{"compound": "Ga4Al4P5As3", "space_group": "Pmm2", "system": "at 8 GPa", "method": "PBEsol+D3(BJ)", "strong-absorption onset (α = 10 μm⁻¹) [eV]": 2.958, "reflectivity R(λ = 589 nm) [%]": 31.68, "refractive index n (λ = 589 nm)": 3.574, "extinction coefficient at 589 nm": 0.051, "refractive index n (λ = 193 nm)": 1.379}
{"compound": "orthorhombic SnCl₃Br", "space_group": "Pmn2₁, orthorhombic", "system": "at p = 0.5 GPa", "method": "DFT-r2SCAN", "calculated minimum direct band gap [eV]": 3.599}
{"compound": "rhombohedral Ga₆AsP₅", "space_group": "R3, rhombohedral", "method": "DFT-r2SCAN", "calculated minimum direct band gap [eV]": 1.611}
{"compound": "Ba5Bi2OSe", "space_group": "P4/mmm", "method": "SCAN", "ΔHf [eV/atom]": -1.77}
{"compound": "monoclinic Al₃S₄", "space_group": "C2/m, monoclinic", "method": "MS0", "mean atomic volume [Å3/atom]": 17.6}
{"compound": "orthorhombic Nb₅Pb", "space_group": "Cmmm, orthorhombic", "method": "TM", "calculated bandgap [eV]": 0.00}
{"compound": "NaAlSe2", "space_group": "I-42d", "method": "DFT-PBEsol", "C44 [GPa]": 16.78, "isotropic shear modulus μ (Hill approximation) [GPa]": 6.87, "polycrystalline Young's modulus (Hill) [GPa]": 19.11, "νH": 0.392, "vL (polycrystal) [km/s]": 3.397, "S-wave velocity of the polycrystalline material [km/s]": 1.434}
{"compound": "trigonal Tb₂O₃", "space_group": "P-3m1, trigonal", "system": "biaxial ε∥ = +2%, (0001) plane", "method": "PBEsol+SOC", "net magnetic moment μ [μB/atom]": 2.37}
{"compound": "tetragonal BaNiPb₃", "space_group": "I4mm, tetragonal", "system": "with the lattice vectors of BaPdPb₃", "method": "DFT-r2SCAN", "C33 [GPa]": 62.75, "C44 [GPa]": 16.95, "νH": 0.281, "vL (polycrystal) [km/s]": 2.637, "S-wave velocity of the polycrystalline material [km/s]": 1.455, "elastic-constant Debye temperature TD [K]": 155.2}
{"compound": "Ir3RuO8", "space_group": "Immm", "method": "r2SCAN+rVV10", "mean atomic volume [Å3/atom]": 10.5}
{"compound": "trigonal GaPbIO₆", "space_group": "P312, trigonal", "method": "DFT (LDA)", "ΔHf [eV/atom]": -1.21}
{"compound": "tetragonal MnCo₂Pt₉", "space_group": "P4/mmm, tetragonal", "method": "DFT-r2SCAN", "DOS near EF (about ±0.4 eV) [states/eV per atom]": 0.746, "near-EF spin polarization [%]": -8.71, "isotropic shear modulus μ (Hill approximation) [GPa]": 95.64, "polycrystalline Young's modulus (Hill) [GPa]": 253.1, "C11 [GPa]": 332.1, "C12 [GPa]": 197.8}
{"compound": "monoclinic Pb₂CoWO₆", "space_group": "C2/m, monoclinic", "method": "CHGNet 0.3.0 (machine-learned potential)", "remark": "without LO-TO splitting", "top zone-centre optical mode [cm-1]": 775}
{"compound": "tetragonal FeGa₃", "space_group": "P4₂/mnm, tetragonal", "system": "uniaxially strained by +1.5% along [100]", "method": "DFT-HSE06", "unit-cell parameter c [Å]": 6.421, "density ρ [g/cm³]": 7.064, "average distance from each atom to its closest neighbor [Å]": 2.360, "shortest center-to-vertex distance in the Fe coordination polyhedron [Å]": 2.341, "longest Fe bond length in the first coordination shell [Å]": 2.759, "average Poisson strain [%]": -0.409, "measured": "unstrained FeGa3 (tetragonal, P42/mnm): a = 6.267, c = 6.56 Å (powder XRD)"}
{"compound": "monoclinic CuF₃", "space_group": "C2/m, monoclinic", "system": "+3% [010]/[001] shear strain", "method": "HSE06+D3(BJ)", "maximum atom-resolved spin moment [Bohr magnetons]": 1.185}
{"compound": "monoclinic Sr₂SnO₂S₂", "space_group": "C2/m, monoclinic", "method": "DFT-PBEsol", "elastic-constant Debye temperature TD [K]": 314.1}